Computed values

We ran PBE on Sr2MgWO6 (space group I4/m) (at 20 GPa) and found that its lattice parameter a is 5.396 Å, its c-axis lattice parameter is 7.789 Å, its D<sub>calc</sub> is 7.020 g/cm^3, its average distance from each atom to its closest neighbor is 2.031 Å, its shortest bond length from W to its first coordination sphere is 1.900 Å and its longest center-to-vertex distance in the W coordination polyhedron is 1.910 Å. As measured, Sr2MgWO6 (I4/m) at ambient pressure has a = 5.588, c = 7.945 Å (295 K, powder diffraction). We ran PBEsol on double perovskite OsCaBa<sub>2</sub>O<sub>6</sub> (ε<sub>biax</sub> = +1.5% in the (111) plane) and found that its lattice parameter a is 8.393 Å, its D<sub>calc</sub> is 6.756 g/cm^3, its average distance from each atom to its closest neighbor is 2.160 Å and its relative change in the (111) interplanar spacing is -1.282 %. In the lab, unstrained OsCaBa2O6 (B-site ordered cubic double perovskite, Fm-3m) shows a = 8.362 Å (powder, 280 K, Rietveld refinement). We ran PBE+D3(BJ) on ordered Hf<sub>0.5</sub>Zr<sub>0.5</sub>VS<sub>4</sub> (space group P2/m, No. 10) (FM state) and found that its lattice parameter a is 5.929 Å, its length of lattice vector b is 3.412 Å, its c-axis lattice parameter is 11.14 Å, its D<sub>calc</sub> is 4.628 g/cm^3, its average distance from each atom to its closest neighbor is 2.412 Å and its lattice parameter β (conventional cell) is 90.19 degrees. We ran PBE on Ni<sub>3</sub>Pd<sub>3</sub>Na<sub>2</sub>Ge<sub>4</sub> (space group P6/mmm, No. 191) (uniaxial strain ε = +1% along [0001]) and found that its lattice parameter a is 5.535 Å, its c-axis lattice parameter is 7.594 Å, its D<sub>calc</sub> is 6.856 g/cm^3, its average distance from each atom to its closest neighbor is 2.573 Å, its shortest bond length from Ge to its first coordination sphere is 2.397 Å and its longest center-to-vertex distance in the Ge coordination polyhedron is 2.568 Å.